When RbMgCl3 [Pm-3m] is calculated with PBEsol, the volume per atom is 24.6 Å^3/atom. Experimentally, RbMgCl3 (P63/mmc) has a volume of 25.54 Å³/atom (diffraction).

We ran GW (G₀W₀@r²SCAN) on monoclinic InNaRb2I4 [P2/m] and found that its calculated band gap is 4.58 eV.

When rhombohedral AgPdC2 [R-3m] is calculated with PBEsol, the density of states within about 0.2 eV of the Fermi energy is 0.470 states/eV per atom, the average vF is 3.786 10⁵ m/s, the GH is 31.61 GPa, the Young's modulus E in the Hill approximation is 89.24 GPa, the c11 is 182.4 GPa and the c12 is 134.6 GPa.

We ran r2SCAN on monoclinic Cd3BeTe4 [Cm] and found that its heat of formation is -0.50 eV/atom.

When tetragonal Ga2AgLiTe4 [I-4] (uniaxial [110] strain of +1.2%) is calculated with r2SCAN, the calculated minimum direct energy gap is 1.460 eV.

When rhombohedral ditin trisulfide [R-3m] is calculated with SCAN+rVV10, the volume per atom is 23.3 Å^3/atom. In the lab, Sn2S3 (Pnma) shows a volume of 23.34 Å³/atom (diffraction).

When CaTa2O6 [C2/m] is calculated with HSE06, the calculated band gap is 5.83 eV. Experiment gives CaTa2O6 (phase not stated) a band gap of 4.0 eV.

We ran r2SCAN on orthorhombic GaPtYSr [Amm2] and found that its volume per atom is 26.2 Å^3/atom.

We ran r2SCAN on Hf4AgN2S [P-6m2] and found that its volume per atom is 15.2 Å^3/atom.

We ran r²SCAN+D3(BJ)-ATM on copper (uniaxial [001] strain of -2%) and found that its density of states within about 0.2 eV of the Fermi energy is 0.283 states/eV per atom, its average vF is 11.45 10⁵ m/s, its Drude ħω_p (rms average over x, y and z) is 9.330 eV, its unscreened plasma energy in the basal plane is 9.341 eV, its intraband plasma energy for polarisation parallel to the c axis is 9.307 eV and its direction-averaged ρλ is 6.505 10⁻¹⁶ Ω m². In experiments on unstrained Cu (Fm-3m), the plasma energy is 9.3 eV (optical constants) and the plasma energy is 9.3 eV (bulk).

When trigonal magnesium orthogermanate [P-3m1] is calculated with AM05, the calculated minimum direct energy gap is 3.569 eV. Experimentally, Mg2GeO4 (spinel, Fd-3m) has an optical gap of 5.1 eV (film, spectroscopic ellipsometry).

We ran PBEsol on orthorhombic PbSn2SiO8 [Imm2] and found that its hole effective mass (harmonic mean over directions) is 1.465 m0, its GH is 68.19 GPa, its Young's modulus E in the Hill approximation is 182.4 GPa, its Poisson's ratio (Hill) is 0.337 and its polycrystalline longitudinal sound velocity is 6.199 km s⁻¹.